Within DFT-r2SCAN, the (11-20) surface of SnSi3 in R3m (8.1 Å film, hydrogen-capped) is found to have a theoretical smallest direct gap of 1.373 eV.
A (100)-oriented surface of tetragonal hafnium oxide (3.6 Å film) was studied in optB88-vdW, where its theoretical smallest direct gap equals 4.088 eV. Experiment gives bulk HfO2 (monoclinic, P21/c) a smallest direct gap of 5.61 eV (powder, 300 K, diffuse reflectance).
The (110) surface of BN in F-43m (5.1 Å film) was studied in DFT-HSE06, where its theoretical smallest direct gap equals 4.783 eV. Measurements on BN (hexagonal (h-BN), P63/mmc) find a smallest direct gap of 6.4 eV (film, 300 K, photocurrent spectroscopy).
A (110)-oriented surface of anatase-type zirconia in No. 141 (5.6 Å film) was studied in HSE06@PBE, where its theoretical smallest direct gap equals 5.820 eV. Experiment gives bulk ZrO2 (monoclinic, P21/c) a smallest direct gap of 5.3 eV (electron energy loss spectroscopy).
Within HSE06@PBE, the (001) surface of ZrGeO4 in I41/a (10.5 Å film) is found to have a theoretical smallest direct gap of 5.839 eV.
Within DFT (LDA), rock-salt lead telluride is found to have a theoretical smallest direct gap of 0.693 eV. In experiments on PbTe (Fm-3m), the smallest direct gap is 0.32 eV (rocksalt, 300 K).
Within PBE0+D3(BJ)-ATM, rhombohedral gallium(II) sulfide in No. 166 is found to have a theoretical smallest direct gap of 3.126 eV. As measured, GaS (3-layer polytype, R-3m) has a band gap of 2.55 eV (film, room-temperature photoluminescence).
Within DFT-PBEsol, a (11-20)-oriented surface of trigonal Ga3P2As in No. 156 (3.9 Å film) is found to have a theoretical smallest direct gap of 1.897 eV.
Within HSE06@PBE, GeO in P4/nmm is found to have a theoretical smallest direct gap of 2.708 eV.
A (100)-oriented surface of tetragonal NbNO in No. 109 (3.9 Å film) was studied in DFT-PBEsol, where its theoretical smallest direct gap equals 1.971 eV. Measurements on NbNO (P21/c) find a band gap of 2.3 eV (film, 40 nm, (100) face, absorption edge from transmittance and reflectance).
A (11-20)-oriented surface of rhombohedral AuCu3OS in No. 160 (13.1 Å film) was studied in DFT-HSE06, where its theoretical smallest direct gap equals 2.181 eV.
A thin (111)-oriented layer of calcium chloride (about 8 Å thick, with I for the outermost Cl) was studied in DFT-r2SCAN, where its theoretical smallest direct gap equals 4.963 eV.
Within PBE0@PBE, ilmenite zinc metastannate is found to have a theoretical smallest direct gap of 3.928 eV. Experiment gives it a band gap of 3.7 eV (powder, optical absorption).
monoclinic Cd3SSeTe in No. 8 was studied in HSE06@PBE, where its theoretical smallest direct gap equals 1.277 eV.